formula	space group	method	heat of formation [eV per atom]	measured
(NH4)2NaVF6	C2/m	r2SCAN+U	-1.70	-
tetragonal AgCu2TaSe4	P-42m	r2SCAN+rVV10	-0.53	-
monoclinic Ag3ZrBr2Cl6	C2/m	r2SCAN+rVV10	-1.18	-
orthorhombic Co2CuSnGe	Pmma	r2SCAN meta-GGA	0.01	-
tetragonal Y2MgNi3Ge4	P-4m2	r2SCAN meta-GGA	-0.66	-
CsSbCl4F2	P42/m	r2SCAN+rVV10	-1.82	-
cubic Pd3Te4	Fd-3m	r2SCAN+rVV10	-0.32	-
monoclinic Ca3AgGa3	C2/m	r2SCAN meta-GGA	-0.47	-
orthorhombic Zr4TiAl3	Pmma	r2SCAN meta-GGA	-0.35	-
orthorhombic Ba2MgPd2Al	Ibam	r2SCAN+rVV10	-0.52	-
hexagonal LiHoSn	P6_3mc	r2SCAN meta-GGA	-0.74	-
tetragonal Mg30FeNbO32	P4/mmm	r2SCAN+U	-2.93	-
tetragonal Pd5AgAs	P4/mmm	r2SCAN meta-GGA	-0.25	-
rhombohedral Y8PtAs3Te4	R-3m	r2SCAN+rVV10	-1.67	-
hexagonal CaBi	P6_3/mmc	r2SCAN+rVV10	-0.94	-
orthorhombic MnB2	Immm	r2SCAN meta-GGA	-0.19	MnB2 (P6/mmm): formation enthalpy = -63.4 kJ/mol (at 298 K, by high-temperature solution calorimetry)
Na3Zn2NiF9	P-3m1	r2SCAN+U	-2.65	-
monoclinic Pb2(OH)2BrCl	Cm	r2SCAN meta-GGA	-1.23	-
V12AuAl3	Pmmm	r2SCAN meta-GGA	-0.17	-
orthorhombic NaCaPO4	Cmcm	r2SCAN meta-GGA	-2.86	NaCaPO4 (phase not stated): formation enthalpy = -2004.1 kJ/mol, or -2.9674 eV/atom (298 K)
trigonal NbV2Se2S4	P3m1	r2SCAN+rVV10	-0.98	-
orthorhombic Y2RhPtIn4	Amm2	r2SCAN meta-GGA	-0.81	-
monoclinic Cs2NaInBr4	P2/m	r2SCAN+rVV10	-1.59	-
orthorhombic YbPdGa	Pnma	r2SCAN meta-GGA	-0.87	-